* HfTi₂Pt [Ama2, no. 40]: DFT (LDA) (remark: doubtful: it includes the strain energy of another functional's geometry) formation energy -0.63 eV/atom
* coronene (C₂₄H₁₂), pressure: 3 GPa: HISS computed smallest direct gap 3.100 eV [lab value: C24H12 (P21/c): optical gap = 2.8 eV (film, 100 nm, electron energy-loss spectroscopy)]
* InGa₆N₇ [R3, no. 146]: DFT-r2SCAN formation energy -0.55 eV/atom
* AuTlCl4 [C2/m], on the lattice of AuTlBr4: SCAN (remark: doubtful) hole mass (harmonic mean over directions) 2.139 m_e
* MgAu₂Ga [Fm-3m, no. 225]: revTPSS formation energy -0.38 eV/atom
* LaLiCdAs₂ [P3m1, no. 156]: DFT-r2SCAN hole mass (harmonic mean over directions) 0.260 m_e
* HfCo₂Ni₂Al₃ [P-4m2, no. 115]: TASK density of states within about 0.2 eV of the Fermi level 0.678 states/eV per atom
* Nb₃V₂W₃ [Immm, no. 71]: DFT-PBEsol bulk modulus 232 GPa
* CaWMnP₂ [I-4m2, no. 119], [100] axis strained uniaxially by -2%: DFT-r2SCAN (remark: doubtful) energy relative to the unstrained cell 1.078 meV/atom, uniaxial stress, positive in tension -0.718 GPa
* NiIn₄Ag [P4/mmm, no. 123], (001) in-plane biaxial strain of +1.5%, no out-of-plane cell relaxation: DFT-PBEsol density of states within about 0.2 eV of the Fermi level 0.418 states/eV per atom, energy relative to the unstrained cell 4.018 meV/atom, mean in-plane stress, positive in tension 2.176 GPa
* AgBi₂S₃Cl [P2₁/m, no. 11], (001) biaxial strain, ε = -2%: PET-OMAD-S (machine-learned potential) energy relative to the unstrained cell 3.870 meV/atom, mean in-plane stress, positive in tension -1.442 GPa
* TiFe₄Zn [F-43m, no. 216], (110) in-plane biaxial strain of +1.6%, no out-of-plane cell relaxation: DFT-PBEsol (remark: doubtful) density of states within about 0.2 eV of the Fermi level 0.632 states/eV per atom, spin polarisation near the Fermi level 7.67 %, largest spin moment on one atom 1.648 μB, energy relative to the unstrained cell 7.560 meV/atom, mean in-plane stress, positive in tension 6.731 GPa
* MgLa₂FeS₆ [R-3, no. 148]: DFT-PBEsol formation energy -1.41 eV/atom
* CrAs₂Se₆ [R3, no. 146], (0001) in-plane biaxial strain of +2.4%, no out-of-plane cell relaxation: rev-vdW-DF2 magnetic moment 0.22 μB/atom
* LaRhPdSbAs [P4/nmm]: PET-OMat-S (machine-learned potential) bulk modulus 109 GPa
* Ru₂Si [Fm-3m, no. 225]: DFT-PBEsol bulk modulus 239 GPa
* Ir2Pb5 [C2/c], on the lattice of Ir2In5: DFT-HSE06 computed band gap 0.00 eV
* Ca₂MgRu₂ [Immm, no. 71]: DFT-HSE06 density of states within about 0.2 eV of the Fermi level 0.264 states/eV per atom, shear modulus (Hill average) 33.45 GPa, Young's modulus (Hill average) 87.44 GPa, Poisson's ratio (Hill average) 0.307, longitudinal speed of sound in a polycrystal 5.079 km/s, transverse speed of sound in a polycrystal 2.681 km/s
* LiGeBiTe₃ [P3m1, no. 156]: MACE-MPA-0 (machine-learned potential) elastic constant C44 8.67 GPa, Poisson's ratio (Hill average) 0.297, longitudinal speed of sound in a polycrystal 2.643 km/s, transverse speed of sound in a polycrystal 1.419 km/s, elastic Debye temperature 152.9 K
* Mo₃Se₂S₂Te₂ [Cm, no. 8], pressure: 1.5 GPa: r2SCAN+SOC (remark: doubtful) electron effective mass 0.64 m_e
* C₉H₅N [P-1, no. 2], pressure: 1.5 GPa: PBEsol+D3 (remark: doubtful) electron effective mass 1.76 m_e
* TiZrCN [R3m]: MS-PBEl volume 11.3 Å³/atom
* V₃O [I-42m, no. 121]: DFT-PBEsol formation energy -0.68 eV/atom
* CCl₂F₃I [Cmce, no. 64], [001] axis strained uniaxially by +2.4%: HSE06+D3(BJ) computed smallest direct gap 3.277 eV, hole mass (harmonic mean over directions) 1.348 m_e
* MgCu2SiSSe3 [P1], P1 order with 50% unlike pairs: r2SCAN+D4 volume 20.8 Å³/atom
* Ti₂Cu₃ [Cmcm, no. 63], +3% shear, axes [001] and [100]: PBEsol+DMFT largest lasting moment of a d shell in the paramagnet 0.425 μB, largest instantaneous moment of a d shell 1.714 μB, mass enhancement of the quasiparticles 1.395
* orthorhombic silicon(IV) sulfide, (010) in-plane biaxial strain of -4.5%, no out-of-plane cell relaxation: r2SCAN+D3(BJ) onset of strong absorption (10 per μm) 4.306 eV, reflectance at 589 nm 15.70 %, refractive index at 589 nm 2.313, extinction coefficient at 589 nm 0.000, refractive index at 193 nm 3.269, extinction coefficient at 193 nm 1.450
* WCo₇ [Fm-3m, no. 225], (001) biaxial strain, ε = -1%: EAM (force field) energy relative to the unstrained cell 0.588 meV/atom, mean in-plane stress, positive in tension -0.880 GPa
* HfGeO₄ (hafnium germanate) [I-4m2, no. 119]: DFT-PBEsol volume 12.3 Å³/atom [lab value: HfGeO4 (I41/a): volume = 10.34 Å³/atom (diffraction)]
* Mn2AgSnS4 [I-42m]: DFT-PBEsol lattice constant a 5.519 Å, lattice constant c 11.45 Å, density 4.427 g/cm³, mean distance to the nearest neighbour 2.370 Å
* CaLa₂GeO₆ [R-3, no. 148]: DFT-r2SCAN elastic Debye temperature 428.4 K
* BaNi₃Si [P4/nmm, no. 129], in the unit cell of BaAu₃Si: DFT-HSE06 magnetic moment 0.40 μB/atom